Computed values

AM05 gives β-K3AlF6 in I4/m a volume of 15.7 Å³ per atom.

r2SCAN+rVV10 predicts that strontium digermanide in P-3m1, trigonal has a volume of 25.0 Å³ per atom. In the lab, it shows a volume of 25.11 Å³/atom (diffraction).

PBEsol gives LiSrAl3N4 in P-1 a volume of 11.4 Å³ per atom.

vdW-DF3-opt2 gives A15 vanadium-gallium a volume of 13.4 Å³ per atom.

BEEF-vdW gives Sn2P2S6 in Pc a volume of 26.0 Å³ per atom. In the lab, it shows a volume of 22.86 Å³/atom (diffraction).

HSE06 gives antigorite m = 17 (Mg48Si34O85(OH)62) a volume of 10.2 Å³ per atom.

revPBE gives CsCdAuS2 in Cmme, orthorhombic a volume of 32.4 Å³ per atom. Experimentally, it has a volume of 27.93 Å³/atom (diffraction).

PBEsol predicts that D022 NbAl3 in I4/mmm has a volume of 15.7 Å³ per atom.

r²SCAN predicts that Bi6Cu3S10I in Pnma, orthorhombic has a volume of 24.2 Å³ per atom. In the lab, it shows a volume of 23.98 Å³/atom (296 K, diffraction).

PBEsol gives α-strontium metatantalate a volume of 13.1 Å³ per atom. In the lab, it shows a volume of 13.12 Å³/atom (diffraction).

RPBE predicts that zircon-type ytterbium orthovanadate has a volume of 13.9 Å³ per atom. As measured, it has a volume of 12.87 Å³/atom (diffraction).

HSE06 gives 6H-B phase of Ba3NiSb2O9 a volume of 13.9 Å³ per atom. In experiments on Ba3NiSb2O9 (P63mc), the volume is 14.15 Å³/atom (diffraction).

RPBE gives AlB2-type MgB2 in P6/mmm a volume of 9.8 Å³ per atom. In experiments on MgB2 (P6/mmm), the volume is 9.68 Å³/atom (diffraction).

PBE0 predicts that MnP-type iridium monosilicide in Pnma, orthorhombic has a volume of 13.9 Å³ per atom. When it is measured, the volume is 13.99 Å³/atom (diffraction).

AM05 predicts that CsAg5Te3 in P42/mnm, tetragonal has a volume of 26.7 Å³ per atom. As measured, CsAg5Te3 (P42/mnm) has a volume of 27.51 Å³/atom (diffraction).

revPBE predicts that indium(III) chloride in C2/m, monoclinic (remark: it relaxed far from the starting structure) has a volume of 39.0 Å³ per atom.